formula & space group & case & method & remark & cell volume per atom [Å3/atom] & expt. \\
\hline
orthorhombic Ag1 Cu1 Se1 & Cmcm, No. 63 & - & LDA & - & 18.3 & Ag1 Cu1 Se1 (Pmmn): volume 17.57 Å³/atom (diffraction) \\
cubic Au1 Mn2 Pd1 & Fm$\bar{3}$m, No. 225 & - & rVV10 & not the ground state & 16.2 & - \\
orthorhombic Mo2 Nb1 Se8 W1 & Pmm2, No. 25 & (010) plane strained biaxially by -1.5% & rVV10 & - & 21.2 & - \\
cubic Bi1 P1 & F$\bar{4}$3m, No. 216 & - & MACE-MPA-0 (machine-learned potential) & - & 34.0 & - \\